{"compound": "Ta2CN", "space_group": "P3m1, no. 156", "system": "ε_biax = -2% in the (0001) plane", "method": "PBEsol", "atomic volume [Å³/atom]": 13}
{"compound": "Ti-Mn compound Ti3Mn", "space_group": "Immm, no. 71", "method": "r²SCAN+rVV10", "atomic volume [Å³/atom]": 15}
{"compound": "V2TaNbC4 (vanadium tantalum niobium carbide)", "space_group": "Pmm2, no. 25", "method": "HSE06", "atomic volume [Å³/atom]": 10}
{"compound": "Bi2Si2O7", "space_group": "C2/m, no. 12", "system": "at a pressure of 12 GPa", "method": "MS0", "atomic volume [Å³/atom]": 12}
{"compound": "Cu2InBSe4", "space_group": "I-4, no. 82", "method": "SevenNet-l3i5+D3(BJ) (machine-learned potential)", "atomic volume [Å³/atom]": 20}
{"compound": "GaP (gallium phosphide)", "experiment": "volume = 20.24 Å³/atom (diffraction)", "method": "PBEsol", "atomic volume [Å³/atom]": 20}
{"compound": "Nb-Sn compound Nb5Sn", "space_group": "P2/m, no. 10", "method": "HSE06", "atomic volume [Å³/atom]": 18}
{"compound": "CsBiSeTe", "space_group": "R3m, no. 160", "method": "r²SCAN+D3(BJ)", "atomic volume [Å³/atom]": 37}
{"compound": "Rb3K3Hg3Te2Se", "space_group": "Imm2, no. 44", "system": "at a pressure of 4 GPa", "method": "PBEsol", "atomic volume [Å³/atom]": 30}
{"compound": "Nb-Ru compound Nb3Ru", "space_group": "Fm-3m, no. 225", "system": "at a pressure of 5 GPa", "method": "r2SCAN", "atomic volume [Å³/atom]": 16}
{"compound": "ZnTe", "space_group": "P6422", "experiment": "ZnTe (F-43m): volume = 28.22 Å³/atom (diffraction)", "method": "optB86b-vdW", "atomic volume [Å³/atom]": 26}
{"compound": "SrCa5As3At3", "space_group": "Cm, no. 8", "system": "at a pressure of 6 GPa", "method": "PBEsol", "atomic volume [Å³/atom]": 28}
{"compound": "Al5N2As2Sb", "space_group": "R3m", "method": "PET-OMAD-S (machine-learned potential)", "atomic volume [Å³/atom]": 18}
{"compound": "half-Heusler ErPdBi", "method": "r2SCAN", "atomic volume [Å³/atom]": 25}
{"compound": "Ti2MoZr6N3 (titanium molybdenum zirconium nitride)", "space_group": "C2/m, no. 12", "system": "uniaxial strain ∥ [010]: -2%", "method": "PET-MAD-S 1.6 (machine-learned potential)", "atomic volume [Å³/atom]": 17}
{"compound": "MoCo", "space_group": "P4/mmm", "system": "-2% biaxial strain in the (001) plane", "method": "PBEsol", "atomic volume [Å³/atom]": 12}